Computed values

We ran MACE-MPA-0 (machine-learned potential) on Co3PdGeSi3 [R3] and found that its shear modulus (VRH average) is 76.90 GPa, its isotropic Young's modulus in the Voigt–Reuss–Hill (VRH) scheme is 204.3 GPa, its elastic tensor component C11 is 300.4 GPa, its elastic tensor component C12 is 143.9 GPa, its elastic tensor component C13 is 141.1 GPa and its elastic tensor component C33 is 333.0 GPa.

When Hf2VCN2 [P3m1] is calculated with PET-OMAD-S (machine-learned potential), the shear modulus (VRH average) is 157.8 GPa, the isotropic Young's modulus in the Voigt–Reuss–Hill (VRH) scheme is 390.7 GPa, the elastic tensor component C11 is 446.2 GPa, the elastic tensor component C12 is 137.3 GPa, the elastic tensor component C13 is 164.2 GPa and the elastic tensor component C33 is 414.2 GPa.

When ScN [F-43m] (on the lattice of InN) is calculated with DFT (PBEsol), the shear modulus (VRH average) is 48.01 GPa, the isotropic Young's modulus in the Voigt–Reuss–Hill (VRH) scheme is 124.8 GPa, the elastic tensor component C11 is 142.3 GPa, the elastic tensor component C12 is 84.42 GPa and the elastic tensor component C44 is 67.41 GPa.

When PdNi3 [P4/mmm] is calculated with PET-OMat-S (machine-learned potential), the shear modulus (VRH average) is 76.31 GPa, the isotropic Young's modulus in the Voigt–Reuss–Hill (VRH) scheme is 202.1 GPa, the elastic tensor component C11 is 303.2 GPa, the elastic tensor component C12 is 112.0 GPa, the elastic tensor component C13 is 166.3 GPa and the elastic tensor component C33 is 229.7 GPa.

When SnPb3C2Ge2 [P3m1] is calculated with PET-OMat-S (machine-learned potential), the shear modulus (VRH average) is 25.02 GPa, the isotropic Young's modulus in the Voigt–Reuss–Hill (VRH) scheme is 64.11 GPa, the elastic tensor component C11 is 75.25 GPa, the elastic tensor component C12 is 30.94 GPa, the elastic tensor component C13 is 32.31 GPa and the elastic tensor component C33 is 102.0 GPa.

Measurements on CdSnAs2 (I-42d) find a Young's modulus of 75 GPa and a transverse speed of sound of 2.06 km/s. When CdSnAs2 (cadmium tin arsenide) [P-4m2] is calculated with DFT (PBEsol), the shear modulus (VRH average) is 21.68 GPa, the isotropic Young's modulus in the Voigt–Reuss–Hill (VRH) scheme is 57.49 GPa, the energy relative to the I-42d phase is 23.23 meV per atom, the Poisson's ratio (Voigt–Reuss–Hill average) is 0.326, the speed of sound (longitudinal, polycrystalline) is 3.855 km s⁻¹ and the polycrystalline shear wave velocity is 1.960 km s⁻¹.

In experiments on unstrained SrTiO3 (perovskite, Pm-3m), the Poisson's ratio is 0.226 (298 K, Hill average of single-crystal elastic constants, ultrasonic pulse). In experiments on unstrained SrTiO3 (perovskite, cubic, Pm-3m), the shear modulus is 116.78 GPa (298 K, Hill average of single-crystal constants, ultrasonic pulse). We ran PET-MAD-S 1.6 (machine-learned potential) on SrTiO3 (STO) [Pm-3m] (at the lattice parameters of SrZrO3) and found that its shear modulus (VRH average) is 70.96 GPa, its isotropic Young's modulus in the Voigt–Reuss–Hill (VRH) scheme is 163.9 GPa, its elastic tensor component C11 is 146.9 GPa, its elastic tensor component C12 is 45.25 GPa, its elastic tensor component C44 is 88.76 GPa and its Poisson's ratio (Voigt–Reuss–Hill average) is 0.155.

When Ta2WC3 [P-3m1] is calculated with PET-OMat-S (machine-learned potential), the shear modulus (VRH average) is 169.1 GPa, the isotropic Young's modulus in the Voigt–Reuss–Hill (VRH) scheme is 435.1 GPa, the elastic tensor component C11 is 554.0 GPa, the elastic tensor component C12 is 210.9 GPa, the elastic tensor component C13 is 259.2 GPa and the elastic tensor component C33 is 490.1 GPa.

When Ca2AuGe [Amm2] is calculated with PET-OMat-S (machine-learned potential), the shear modulus (VRH average) is 23.94 GPa, the isotropic Young's modulus in the Voigt–Reuss–Hill (VRH) scheme is 60.79 GPa, the Poisson's ratio (Voigt–Reuss–Hill average) is 0.270, the speed of sound (longitudinal, polycrystalline) is 3.626 km s⁻¹, the polycrystalline shear wave velocity is 2.036 km s⁻¹ and the Debye temperature from elastic constants is 230.2 K.

We ran PET-MAD-S 1.6 (machine-learned potential) on Sr2Ta2Ir4Ga [C2/m] and found that its shear modulus (VRH average) is 39.21 GPa and its isotropic Young's modulus in the Voigt–Reuss–Hill (VRH) scheme is 105.1 GPa.

When Na2TaNbO6 [R3] is calculated with SevenNet-l3i5 (machine-learned potential), the shear modulus (VRH average) is 51.72 GPa, the isotropic Young's modulus in the Voigt–Reuss–Hill (VRH) scheme is 134.0 GPa, the elastic tensor component C11 is 198.2 GPa, the elastic tensor component C12 is 71.28 GPa, the elastic tensor component C13 is 66.17 GPa and the elastic tensor component C33 is 179.4 GPa.

When Cu2GaAlO4 [Pc] is calculated with SevenNet-0 (machine-learned potential), the shear modulus (VRH average) is 29.24 GPa and the isotropic Young's modulus in the Voigt–Reuss–Hill (VRH) scheme is 79.84 GPa.

When Gd2Au2GaBi [P-6m2] is calculated with PET-OMat-S (machine-learned potential), the shear modulus (VRH average) is 28.56 GPa, the isotropic Young's modulus in the Voigt–Reuss–Hill (VRH) scheme is 74.22 GPa, the elastic tensor component C11 is 129.6 GPa, the elastic tensor component C12 is 69.11 GPa, the elastic tensor component C13 is 42.16 GPa and the elastic tensor component C33 is 57.27 GPa.

We ran DFT-LDA on tetragonal thallium monosulfide [I4/mcm] (remark: doubtful) and found that its shear modulus (VRH average) is 15.58 GPa, its isotropic Young's modulus in the Voigt–Reuss–Hill (VRH) scheme is 41.02 GPa, its elastic tensor component C11 is 57.95 GPa, its elastic tensor component C12 is 20.97 GPa, its elastic tensor component C13 is 23.26 GPa and its elastic tensor component C33 is 91.95 GPa.

As measured, Nb (Im-3m) has a shear modulus of 37.5 GPa (bcc, polycrystal, 298 K, commercial purity), a Young's modulus of 100 GPa (bcc, 293 K), a C11 of 246.2 GPa (bcc, 298 K), a C12 of 134 GPa (single crystal, 300 K), a C44 of 28.73 GPa (bcc, single crystal, 300 K) and a Poisson's ratio of 0.39 (bcc). When bcc niobium is calculated with GFN1-xTB (tight binding), the shear modulus (VRH average) is 35.86 GPa, the isotropic Young's modulus in the Voigt–Reuss–Hill (VRH) scheme is 95.96 GPa, the elastic tensor component C11 is 140.7 GPa, the elastic tensor component C12 is 77.87 GPa, the elastic tensor component C44 is 39.15 GPa and the Poisson's ratio (Voigt–Reuss–Hill average) is 0.338.

When rock-salt MgSe [Fm-3m] is calculated with PET-MAD-S 1.6 (machine-learned potential), the shear modulus (VRH average) is 46.78 GPa, the isotropic Young's modulus in the Voigt–Reuss–Hill (VRH) scheme is 113.5 GPa, the E − EWZ is 4.98 meV per atom, the Poisson's ratio (Voigt–Reuss–Hill average) is 0.213, the speed of sound (longitudinal, polycrystalline) is 5.543 km s⁻¹ and the polycrystalline shear wave velocity is 3.346 km s⁻¹.